DFT results

Formula  Space group  Case  Theory  Remark  Magnetic moment [μ_B/atom]  measured
CrCuO4  Cmcm, #63  uniaxial strain ε = +0.8% along [100]  DFT (PBEsol)  -  0.17  -
CrInCs2Cl6  Fm-3m, #225  lattice parameters set to Cs2InCrBr6 values  MVS  -  0.30  -
bcc Fe  Im-3m, #229  uniaxial strain ε = -0.8% along [111]  TPSS  -  2.22  unstrained Fe (bcc, Im-3m): saturation moment per atom 2.219 μB (extrapolated to 0 K)
AuGdMg2  I4/mmm, #139  -  TASK  -  0.00  -
PbCuDy  F-43m, #216  -  r2SCAN meta-GGA  -  1.63  -
CoK2Te2  Ibam, #72  spin-polarized, FM  optB88-vdW  -  0.55  -
FePdSe4  C2/m  spins parallel  MS1  -  0.18  -
PbFeBa2O6  Fm-3m, #225  -  PBEsol+U  not the ground state  0.40  -
GaCuDy2  P4/mmm, #123  ε = -2.25% along [001], all other strain components zero  PBEsol+SOC  not the ground state  2.30  -
AgCr3Se8  C2/m, #12  AFM, alternating (010) planes  DFT (PBEsol)  -  0.00  -
Ni2Cu3Au3  P2/m  -  DFT (PBEsol)  -  0.04  -
TlU2Se6  Immm, #71  (001) in-plane biaxial strain of +1.2%  DFT-LDA  doubtful: the k-mesh, or the interpolation on it, may be too coarse  0.39  -
VMnIrRh  Pmmm  -  DFT (PBEsol)  doubtful  0.41  -
CuFeO2  P63/mmc  spins up-up-down-down  WC  -  0.00  CuFeO2 (delafossite, rhombohedral, R-3m): saturation moment per atom 1.25 μB (powder, in a saturating field, 8 K, pulsed-field magnetization)
Fe3MnHf4  P4/mmm, #123  under an applied pressure of 2 GPa  DFT (PBEsol)  -  0.00  -
CrCuS2  P63/mmc, #194  -  DFT (PBEsol)  -  0.75  -
InPd6Cr  P4/mmm, #123  uniaxial strain ε = +1.5% along [100]  DFT (PBEsol)  -  0.00  -
AlAg3Co4  Cm, #8  spin-polarized, FM  optB88-vdW  -  0.72  -
Ca3Mn2N4  C2/m  spins ferromagnetic  DFT (PBEsol)  -  0.11  -
Fe2MnB4  Immm, #71  -  r2SCAN+rVV10  -  0.85  -
full-Heusler Fe2MnSi  -  (001) in-plane biaxial strain of +3%  LDA+SOC  -  0.75  unstrained Fe2MnSi (Fm-3m): saturation moment per atom 0.4625 μB (2 K, spontaneous magnetization)
Co4CuIn5  P4/mmm  -  r2SCAN meta-GGA  -  0.34  -
Zn5Gd  P6/mmm, #191  -  PBEsol+SOC  -  1.17  -
OsCsBr6  R-3m, #166  under an applied pressure of 1 GPa  DFT-LDA  -  0.32  -